DFT results

Sn2GeSi (P-4m2), external pressure of 3 GPa by PET-MAD-S 1.6 (machine-learned potential) → mean atomic volume 26.8 A^3/atom
TlGaBi2 (P4/mmm) by PET-OMAD-S (machine-learned potential) → mean atomic volume 27.6 A^3/atom
Ca2Bi2O5 (P21/c) by MACE-MPA-0 (machine-learned potential) → mean atomic volume 17.1 A^3/atom
B20 NiSi (P213), +2% uniaxial deformation along [001] by PET-OMat-S (machine-learned potential) → mean atomic volume 11.5 A^3/atom [measured: unstrained NiSi (Pnma): volume = 12.15 Å³/atom (diffraction)]
KCuH3 (I4/mcm), +2.4% uniaxial deformation along [110] by r²SCAN (remark: doubtful) → mean atomic volume 11.9 A^3/atom
TiMoRu3Co3 (P4mm), external pressure of 4 GPa by GGA-PBEsol → mean atomic volume 12.3 A^3/atom
B20 CoSi, (001) in-plane biaxial strain of +1.2% by MACE-MPA-0 (machine-learned potential) → mean atomic volume 10.9 A^3/atom
BiSbS3 (C2), (100) in-plane biaxial strain of +3.6% by GGA-PBE → mean atomic volume 30.3 A^3/atom